Calculated properties

We ran r²SCAN on BaV2WO6 (P-62m) and found that its formation energy is -2.66 eV atom⁻¹.
We ran HSEsol on ScTh3N5 (P3m1) and found that its net magnetic moment μ is 0.00 μB/atom.
We ran r2SCAN+rVV10 on a (2-1-16)-oriented LuAg6ScSb4S12 surface (R3) and found that its surface energy is 0.43 J/m^2.
When a (0001)-oriented Y6Zr3O13Cl2F2 surface (R-3m) is calculated with r2SCAN+rVV10, the surface energy is 0.15 J/m^2.
We ran r2SCANh on ScB3C3 (P-62m) and found that its formation energy is -0.37 eV atom⁻¹.
When Sc5Se5S3 (P21) is calculated with r2SCAN+rVV10, the calculated Eg is 0.00 eV.
When Zr7Mo5C12 (P-62m) is calculated with r²SCAN, the formation energy is -0.61 eV atom⁻¹.
We ran r2SCAN+rVV10 on Cs2AuH2 (I4/mmm) and found that its resistivity–mean free path product is 57.4 10⁻¹⁶ Ω m², its (ρλ)_min (best transport axis) is 48.1 10⁻¹⁶ Ω m², its ρλ figure of merit along the least favorable axis is 94.1 10⁻¹⁶ Ω m² and its net transport spin polarization along the majority-spin direction is -7 %.
When LiMgInS3 (Imm2) is calculated with r2SCAN+rVV10, the shear elastic modulus is 47 GPa and the Young's modulus is 113 GPa.
We ran r²SCAN on CsLaRu4As4 (Cmmm) and found that its surface energy for the energetically favored orientation and termination is 0.21 J/m^2 and its work function ϕ of the energetically favoured termination of the easiest-to-form crystal face is 1.87 eV.
When Li3Ta3B8 (R-3m) is calculated with r²SCAN, the calculated Eg is 0.00 eV.
When ordered Hg0.75Cd0.25Te0.5S0.5 (C2) is calculated with r2SCAN+rVV10, the cell volume per atom is 29.7 Å³/atom.
We ran PBEsol on BaSc2Zr2C3 (P21/m) and found that its crystal density is 4.31 g cm⁻³, its decomposition energy (negative if stable) is 35 meV atom⁻¹ and its DOS at the Fermi level is 0.53 per eV per atom.
We ran r2SCAN+U on RuTa2O6 (P42/mnm) and found that its cell volume per atom is 11.6 Å³/atom.
We ran HSE06 on Na2PdS (Cmcm) and found that its calculated minimum direct energy gap is 1.04 eV, its bandgap calculated with spin–orbit coupling (SOC) is 0.56 eV, its crystal density is 3.89 g cm⁻³ and its decomposition energy (negative if stable) is -4 meV atom⁻¹.
In experiments on Ta5N6 (P63/mcm), the bulk modulus is 287 GPa (powder, synchrotron XRD in a diamond anvil cell to 41 GPa). We ran r2SCAN, Reuss's bound at 300 K on Ta5N6 (P6322) and found that its Reuss bulk modulus KR at 300 K (r2SCAN) is 299.5 GPa.
We ran r2SCAN+rVV10 on K2AlICl4 (Pbcm) and found that its cell volume per atom is 32.4 Å³/atom.
When a (0001)-oriented Ba2Be2HfO6 surface (R-3m) is calculated with the study of adsorption in HSE06+D4 (starting from r2SCAN's structures), the energy change on fluorine adsorption using the HSE06 hybrid functional with Grimme's D4 dispersion is 1.20 eV.
When RbAsS6 (Pmn21) is calculated with r2SCAN+rVV10, the equilibrium crystal shape (ECS) flatness is 1.03.
When MnC2O4·2H2O (C2/c) is calculated with r2SCAN+U+rVV10, the calculated Eg is 2.56 eV.
When Cu2Th3S7 (P21/c) is calculated with HSE06, the calculated minimum direct energy gap is 2.21 eV and the bandgap calculated with spin–orbit coupling (SOC) is 2.20 eV.
When TiTaAuB (Cmcm) is calculated with r²SCAN, the net magnetic moment μ is 0.00 μB/atom.
We ran RPBE on a (210)-oriented AcPdIn surface (Pnma) and found that its RPBE adsorption energy of C is 3.38 eV, its RPBE adsorption energy of CH3 is 0.72 eV and its ΔE_C* − ΔE_CH3* from RPBE is 2.66 eV.
We ran r²SCAN on Ag4Cd2Al3 (Amm2) and found that its shear elastic modulus is 26 GPa and its Young's modulus is 72 GPa.
In the lab, Ta0.25W0.75B (alloy, Cmcm) shows a bulk modulus of 340 GPa (radial X-ray diffraction in a diamond-anvil cell). We ran r²SCAN on TaW3B4 (Pmm2) and found that its compression modulus is 344 GPa.
When ordered Mg2.75Zn0.25PN (P1) is calculated with r2SCAN, without spin-orbit coupling, over all directions, the conduction-band effective mass is 0.31 m_0.
We ran r²SCAN on Ga4Sn3Ta3S20 (P1) and found that its shear elastic modulus is 12 GPa and its Young's modulus is 30 GPa.
When Co8(TeO4)(SO4)7 (Cmm2) is calculated with HSE06, the crystal density is 3.97 g cm⁻³ and the decomposition energy (negative if stable) is 35 meV atom⁻¹.
When K2Ba6CuTa3Nb6O30 (P2/m) is calculated with r²SCAN, the net magnetic moment μ is 0.00 μB/atom.
We ran r2SCAN+rVV10 on Cs2ZnSnSe4 (P42/mcm) and found that its compression modulus is 34 GPa.
When ordered In0.5Ga0.5AlTe3 (P1) is calculated with HSE06, the calculated minimum direct energy gap is 1.86 eV, the bandgap calculated with spin–orbit coupling (SOC) is 1.36 eV, the crystal density is 4.96 g cm⁻³ and the decomposition energy (negative if stable) is 11 meV atom⁻¹.
When La16CuNi7O32 (P-1) (element: O, face: (-1 1 1)) is calculated with r2SCAN+U, the O vacancy formation energy E_vac at the surface is 3.32 eV.